DFT results

CoU2O6 (P321) | r²SCAN+U | ΔHf -3.13 eV/atom
gamma-FeO2H (Cmcm) | r²SCAN+U | ΔHf -1.43 eV/atom; vs observed: formation enthalpy -552 kJ/mol (lepidocrocite (γ))
Ba2ThO4 (Cmce) | DFT-r2SCAN | density 6.77 g/cc | ΔE vs. competing phases 35 meV atom⁻¹ | crystal binding energy relative to isolated atoms 6.40 eV/atom
δ-CsPbI3 | r²SCAN+rVV10 | G 8 GPa | Young's modulus of elasticity 20 GPa
Th2GeO6 (Ccce) | DFT-HSE06 | Eg (HSE06) 6.09 eV
cubic Cs3Sb (Fm-3m) | HSEsol | calculated Eg^dir 1.69 eV | calculated SOC-corrected band gap 1.31 eV | density 4.67 g/cc | ΔE vs. competing phases 9 meV atom⁻¹; vs observed: band gap 1.6 eV (DO3), density 4.4 g/cm³ (cubic); Cs3Sb (alloy, Fd-3m): band gap 1.6 eV (300 K)
BaNi2TeO6 (P-31m) | r²SCAN+U | cell volume per atom 15.5 Å3/atom
LuOCl (P4/nmm) | r²SCAN+D4 | ΔHf -3.38 eV/atom; vs observed: LuOCl (R-3m): formation enthalpy -976.9 kJ/mol (powder, average of published experimental values)
Pb3HgBr6 (P-3m1) | r²SCAN+rVV10 | density 6.17 g/cc | ΔE vs. competing phases 65 meV atom⁻¹ | crystal binding energy relative to isolated atoms 2.78 eV/atom
RbZrS2 (R-3m) | r²SCAN+rVV10 | cell volume per atom 23.4 Å3/atom
Cs2GeF6 (Fm-3m) | DFT-r2SCAN | density 4.15 g/cc | ΔE vs. competing phases -65 meV atom⁻¹ | crystal binding energy relative to isolated atoms 4.19 eV/atom; vs observed: density 4.1 g/cm³ (298 K)
Bi2NiMnO6 (R-3) | r²SCAN+U | density 8.83 g/cc | ΔE vs. competing phases 46 meV atom⁻¹
NaLiMnS2 (P3m1) | DFT-PBE | ΔHf -1.02 eV/atom
K2TlVO4 (I-42m) | DFT-HSE06 | calculated electronic band gap 3.90 eV
C15 ScAl2 (Fd-3m) | DFT-PBE | density 3.01 g/cc | crystal binding energy relative to isolated atoms 4.15 eV/atom | electronic DOS g(EF) 0.64 per eV per atom; vs observed: density 3.017 g/cm³ (X-ray density)
Rb2Au2Si (Fd-3m) | DFT-PBE | density 5.70 g/cc | ΔE vs. competing phases 103 meV atom⁻¹ | crystal binding energy relative to isolated atoms 2.61 eV/atom